r²SCAN run on Sb3O4F [No. 14] finished: calculated band gap = 3.33 eV
r2SCAN+rVV10 run on niobium tetratelluride [No. 130] finished: volume = 29.7 Å³ per atom [experimental value: NbTe4 (P4/mcc): volume = 28.88 Å³/atom (diffraction)]
r2SCAN+rVV10 run on AgInSiSe4 [I-4], (001) surface, ending in half a plane of In over 2 Se, from the bulk band edges finished: ionization potential = 6.29 eV
r2SCAN+U run on CuMnSbO6 (110) surface [No. 102], outermost layer 3 O, subsurface Cu2Mn2Sb2O6 finished: surface energy = 1.16 J/m²
r2SCAN with HSE06 band edges run on Na4CdU3N8 [R-3m], Cd on Na's site, site 3a at 0 0 0 finished: unpaired electrons (charge +1) = 0.00, unpaired electrons (charge 0) = 1
r2SCAN with HSE06 band edges run on SrSi7P10 [P1], P on Si's site, site 1a at 0.67 0.38 0.17 (remark: further charges may be stable) finished: zero phonon line (hole capture at charge -1) = 1.10 eV, relaxation energy (hole capture at charge -1) = 0.29 eV, mean phonon energy (hole capture at charge -1) = 30 meV, lower bound on the Huang Rhys factor (hole capture at charge -1) = 9.4, classical barrier to nonradiative capture (hole capture at charge -1) = 0.58 eV, emission peak if radiative (hole capture at charge -1) = 0.81 eV
r²SCAN run on beta-bismuth tetratitanate finished: calculated least direct gap with spin-orbit coupling = 2.92 eV
r2SCAN+rVV10 run on HgS0.881Te0.119 [P3221], random alloy finished: volume = 24.8 Å³ per atom
r2SCAN with HSE06 band edges run on rutile titanium(IV) oxide, B_i (remark: further charges may be stable) finished: unpaired electrons (charge +3) = 0.00, unpaired electrons (charge +2) = 1
r2SCAN+rVV10 run on SrSn4Te5 [Immm], (103) surface, ending in half a plane of SrTe over SnTe, from the bulk band edges finished: electron affinity = 3.50 eV
r²SCAN run on Ho2ReB6 [Pbam], (100) surface, ending in B over half a plane of B and Ho finished: tensile surface stress averaged over directions = 1.3 N/m
r2SCAN+rVV10 run on C6H16Ag2Cl4N2 [No. 14] finished: volume = 10.6 Å³ per atom [experimental value: volume = 11.20 Å³/atom (293 K, diffraction)]
r²SCAN run on CoGa1−xZrx (x = 0.767) [No. 221], random substitutional alloy finished: energy of formation = -0.30 eV per atom
r2SCAN+rVV10 with HSE06 band edges run on Mg3CdTe4 [P-4m2], Cd on Te's site, site 2g at 0 0.5 0.63, in the growth that favours it most finished: formation energy with Fermi level in mid gap = 2.64 eV
r2SCAN+rVV10 run on zinc diazide (010) surface [No. 14], outermost layer N, subsurface N finished: tensile surface stress averaged over directions = 0.2 N/m
CCSD(T) embedded in RPA+ run on fluorite-type barium difluoride, v_F migration, singly positive finished: migration barrier (one hop, over the shortest distance, 3.10 Å) = 0.39 eV